- ordered Hg0.5Cd0.5S0.5Te0.25Se0.25 [P4/mmm]: HSE06 DOS within ~0.2 eV of E_F 0.186 states/eV per atom
- PdCuAuIn [Pmmm]: r²SCAN DOS within ~0.2 eV of E_F 0.371 states/eV per atom, average electron speed at the Fermi level 7.758 10⁵ m/s
- rock-salt NbC [Fm-3m]: r²SCAN DOS within ~0.2 eV of E_F 0.352 states/eV per atom, average electron speed at the Fermi level 8.438 10⁵ m/s, polycrystalline shear modulus in the Voigt-Reuss-Hill approximation 210.9 GPa, Young's modulus (Voigt–Reuss–Hill average) 516.5 GPa, C11 679.3 GPa, C12 129.3 GPa [experiment: shear modulus 182 GPa, Young's modulus 580 GPa, C11 620 GPa (rock salt, single crystal), C12 200 GPa (rock salt, single crystal)]
- Sn2PtTe6 [P-3m1], -3.6% (10-10) biaxial strain: SOGGA DOS within ~0.2 eV of E_F 0.453 states/eV per atom
- Ti3NbN [Pm-3m]: HSE06 DOS within ~0.2 eV of E_F 0.384 states/eV per atom
- Zr2SiC [P63/mmc], +1% biaxial (0001) strain at constant perpendicular cell length: r²SCAN-L DOS within ~0.2 eV of E_F 0.403 states/eV per atom
- hcp Co [P63/mmc], -1.6% uniaxial strain along [1-100]: PBEsol+SOC DOS within ~0.2 eV of E_F 0.861 states/eV per atom, maximum local spin moment 1.550 μB, largest absolute orbital contribution to an atom's magnetic moment 0.066 μB [experiment: unstrained Co (P63/mmc): ordered moment 1.71 μB (powder, for Co)]
- 1T-silicon ditelluride, uniaxial strain ε = -3% along [11-20]: HSE06+D3(BJ) (remark: doubtful: the k-mesh, or the interpolation on it, may be too coarse) DOS within ~0.2 eV of E_F 0.303 states/eV per atom, average electron speed at the Fermi level 6.053 10⁵ m/s